Within MACE-MPA-0 (machine-learned potential), rhombohedral AlGaO₃ (R32) is found to have a V/N of 9.3 Å³/atom.
Within r2SCAN meta-GGA, rhombohedral CNbSSc (R3m) (-0.8% strain applied along the [0001] axis) is found to have a V/N of 14.3 Å³/atom.
Within DFT (PBE), tetragonal Fe₆Ni₅Pt (P4/mmm) (-0.8% strain applied along the [110] axis) is found to have a V/N of 11.8 Å³/atom.
Within PET-OMAD-S+D3(BJ) (machine-learned potential), tetragonal ordered Mg₀.₅Cd₀.₅Te (I4̄2d) is found to have a V/N of 32.5 Å³/atom.
Within DFT (PBE), monoclinic K₂Mn₂O₃ (P2₁/c) (-1.5% (100) biaxial strain) is found to have a V/N of 16.4 Å³/atom.
TaNb5As2P4 (Imm2) (-1% uniaxial strain along [001]) was studied in DFT (PBEsol), where its V/N equals 16.0 Å³/atom.
Within DFT (PBEsol), rhombohedral IrNiSi₄ (R3̄m) is found to have a V/N of 14.2 Å³/atom.
Within MACE-MPA-0 (machine-learned potential), rhombohedral LuO₃Sc (R3̄c) is found to have a V/N of 13.5 Å³/atom.
As measured, unstrained NaAlH4 (I41/a) has a volume of 11.92 Å³/atom (diffraction). Within PET-OMAD-S (machine-learned potential), tetragonal sodium aluminium hydride (-3% (001) biaxial strain) is found to have a V/N of 10.6 Å³/atom.
Within Stillinger-Weber (force field), monoclinic Cd₆S₃Se₂Te (Cm) (-1% (001) biaxial strain) is found to have a V/N of 26.8 Å³/atom.
Within PET-OMAD-S (machine-learned potential), trigonal ordered Sn₀.₂₅Si₀.₇₅ (P3m1) is found to have a V/N of 23.2 Å³/atom.
trigonal ReS₂TaTe₂ (P3m1) was studied in rev-vdW-DF2, where its V/N equals 22.3 Å³/atom.
Experimentally, NaF (Fm-3m) has a volume of 12.49 Å³/atom (341 K, diffraction). rocksalt sodium fluoride (Fm3̄m) was studied in DFT-LDA, where its V/N equals 11.4 Å³/atom.
Measurements on Be (P63/mmc) find a volume of 8.11 Å³/atom (diffraction). hexagonal beryllium (P6₃/mmc) was studied in DFT (PBEsol), where its V/N equals 7.8 Å³/atom.
Within DFT (PBEsol), monoclinic AsBi₄BrO₄ (C2/m) is found to have a V/N of 19.6 Å³/atom.
Within PW91, orthorhombic CHf₂N₂Zr (Imm2) is found to have a V/N of 12.2 Å³/atom.
Within PET-OMat-S (machine-learned potential), SnPbSi (Cm) is found to have a V/N of 32.5 Å³/atom.
Within DFT (PBEsol), monoclinic ordered Sn₀.₅GeSi₁.₅N₄ (C2) is found to have a V/N of 11.0 Å³/atom.
monoclinic C₃Ta₂Zr (P2₁/m) was studied in SevenNet-0 (machine-learned potential), where its V/N equals 11.8 Å³/atom.
In experiments on AgCeSb2 (P4/nmm), the volume is 25.53 Å³/atom (diffraction). Within DFT (PBEsol), tetragonal AgCeSb₂ (P4/nmm) is found to have a V/N of 24.1 Å³/atom.
Within r2SCAN meta-GGA, hexagonal CuHf₅Sn₃ (P6₃/mcm) is found to have a V/N of 20.4 Å³/atom.
orthorhombic Ca₂GaGe₂Ni (Pnnm) was studied in DFT (PBE), where its V/N equals 21.0 Å³/atom.
rhombohedral AgBiO₂ (R3̄m) (+0.5% (0001) biaxial strain) was studied in PET-MAD-S 1.6+D3(BJ) (machine-learned potential), where its V/N equals 18.3 Å³/atom.
Within SevenNet-0 (machine-learned potential), trigonal La₃O₆Sc (P3m1) is found to have a V/N of 15.3 Å³/atom.
trigonal CoCuNb₂Sn₂ (P3m1) was studied in DFT (PBE), where its V/N equals 17.5 Å³/atom.
Within RPBE, cubic Laves phase CaPt₂ is found to have a V/N of 19.5 Å³/atom.
Within PBE+D3(BJ), hexagonal S₈VW₃ (P6̄m2) is found to have a V/N of 17.2 Å³/atom.
In the lab, HfO2 (P21/c) at ambient pressure shows a volume of 11.53 Å³/atom (diffraction). Within DFT (PBEsol), cubic hafnium dioxide (Pa3̄) (under an applied pressure of 3 GPa) is found to have a V/N of 11.1 Å³/atom.
Within MACE-MPA-0 (machine-learned potential), trigonal ordered MgS₀.₂₅Se₀.₅Te₀.₂₅ (P3m1) is found to have a V/N of 27.9 Å³/atom.
trigonal ordered GaP₀.₅As₀.₅ (P3m1) (P3m1 site ordering, fraction of unlike pairs = 33%) was studied in GFN1-xTB (tight binding), where its V/N equals 23.2 Å³/atom.
Experiment gives unstrained ZnTe (F-43m) a volume of 28.22 Å³/atom (diffraction). zinc telluride (-1% (110) biaxial strain) was studied in DFT-LDA, where its V/N equals 27.0 Å³/atom.
Within MACE-MPA-0+D3(BJ) (machine-learned potential), tetragonal MgO₄SnZn₂ (P4̄2m) is found to have a V/N of 13.7 Å³/atom.